DFT results

rVV10 run on rucklidgeite (PbBi₂Te₄) finished: calculated band gap = 0.42 eV [observed: band gap 0.23 eV (an indirect gap, at 17 K, by angle-resolved photoemission, on a single crystal)]
hybrid DFT (HSE06) run on ZrTi₅O₆ [P-62m, No. 189] finished: calculated band gap = 0.00 eV
DFT (r2SCAN) run on monoclinic hafnium oxide, external pressure of 4 GPa finished: calculated band gap = 4.67 eV [observed: HfO2 (monoclinic, P21/c) at ambient pressure: band gap 5.7 eV]
hybrid DFT (HSE06) run on Si3Ge7 [R3m], -2% biaxial strain in the (0001) plane finished: calculated band gap = 0.77 eV
optB88-vdW run on Hf₂ZnCu [P4/mmm, No. 123] finished: calculated band gap = 0.00 eV
SCAN+rVV10 run on ZnGa₂SnN₄ [I-42m, No. 121], fixed ZnGa₂GeN₄ cell finished: calculated band gap = 1.40 eV
DFT-PBEsol run on MgTaF6 [Fm-3m] finished: calculated band gap = 0.00 eV
DFT (r2SCAN) run on MgAu2SiSSe3 [Cm] finished: calculated band gap = 0.68 eV
SCAN run on Al₂AsSb [P-4m2, No. 115] finished: calculated band gap = 0.97 eV
hybrid DFT (HSE06) run on Mg₂SSe [P-4m2, No. 115], (100)-plane biaxial strain: +1.5% finished: calculated band gap = 3.67 eV
hybrid DFT (HSE06) run on HgZn4Se2Te3 [R3m] finished: calculated band gap = 1.09 eV
hybrid DFT (HSE06) run on SnGeO3 [R-3] finished: calculated band gap = 3.00 eV